BaGe2 in P-3m1; PBEsol+D3(BJ); density of states N(E) averaged over approximately EF ± 0.2 eV: 0.182 states/eV per atom; ⟨vF⟩: 4.609 10⁵ m/s
L10 PtNi, sheared by +1.5% between the [001] and [100] axes; r²SCAN+SOC; density of states N(E) averaged over approximately EF ± 0.2 eV: 1.032 states/eV per atom; largest local magnetic moment (spin contribution): 0.888 Bohr magnetons; maximum magnitude of the site-projected orbital moment: 0.096 Bohr magnetons; vs measured: unstrained Ni0.5Pt0.5 (alloy, Fm-3m): ordered moment = 0.28 μB (for Ni, magnetic diffuse neutron scattering)
HgSrBaGe in F4̄3m, no. 216; LDA; density of states N(E) averaged over approximately EF ± 0.2 eV: 0.124 states/eV per atom
SrSi₆ in P4/mmm, no. 123; GGA-PBEsol; density of states N(E) averaged over approximately EF ± 0.2 eV: 0.520 states/eV per atom
Fe₅Ta₄Sc in P4/mmm, no. 123; optB88-vdW+SOC; density of states N(E) averaged over approximately EF ± 0.2 eV: 0.756 states/eV per atom; largest local magnetic moment (spin contribution): 1.097 Bohr magnetons; maximum magnitude of the site-projected orbital moment: 0.039 Bohr magnetons
Nb6FeSb2 in P-62m; r²SCAN; density of states N(E) averaged over approximately EF ± 0.2 eV: 0.662 states/eV per atom
ordered Sn₀.₅Ge₁.₅Pb₃ in I4̄m2, no. 119, -1.5% biaxial strain parallel to (001); r²SCAN; density of states N(E) averaged over approximately EF ± 0.2 eV: 0.178 states/eV per atom; strain energy: 2.663 meV atom⁻¹; average of the two in-plane principal stresses (tension taken as positive): -0.747 GPa
Au₅Pt in P6̄2m, no. 189; GGA-PBEsol; density of states N(E) averaged over approximately EF ± 0.2 eV: 0.333 states/eV per atom
Al₅N₂P₂As in I4̄m2, no. 119, constrained to the Al₅N₂P₂Sb lattice; vdW-DF3-opt1; density of states N(E) averaged over approximately EF ± 0.2 eV: 0.085 states/eV per atom
ScP in P6̄m2, no. 187; HSE; density of states N(E) averaged over approximately EF ± 0.2 eV: 0.052 states/eV per atom
SiSe₂ in P6₃/mmc, no. 194; r²SCAN+D3(BJ) (remark: doubtful: it relaxed to a cell whose proportions differ from the given one's by over 8%); density of states N(E) averaged over approximately EF ± 0.2 eV: 0.273 states/eV per atom; energy difference ΔE with respect to the C2221 phase: 397.5 meV atom⁻¹
VTaNbN3 in P3m1; r²SCAN; density of states N(E) averaged over approximately EF ± 0.2 eV: 0.579 states/eV per atom
Ta8Co in I4/mmm; r²SCAN-L; density of states N(E) averaged over approximately EF ± 0.2 eV: 0.918 states/eV per atom
AlY₃Mg₂ in P3̄m1, no. 164, constrained to the Mg₂Y₃In lattice; r²SCAN; density of states N(E) averaged over approximately EF ± 0.2 eV: 0.843 states/eV per atom; shear modulus (VRH average): 32.22 GPa; polycrystalline Young's modulus (Hill): 77.98 GPa; elastic stiffness c11: 102.6 GPa; elastic stiffness c12: 22.84 GPa; elastic stiffness c13: 10.11 GPa
OsB₂ in Pmmn, no. 59, constrained to the FeB₂ lattice; rSCAN; density of states N(E) averaged over approximately EF ± 0.2 eV: 0.238 states/eV per atom
ReB₃ in R3̄m, no. 166, +3% (0001) biaxial strain, out-of-plane dimension fixed; GGA-PBEsol; density of states N(E) averaged over approximately EF ± 0.2 eV: 0.368 states/eV per atom; strain energy: 32.87 meV atom⁻¹; average of the two in-plane principal stresses (tension taken as positive): 18.29 GPa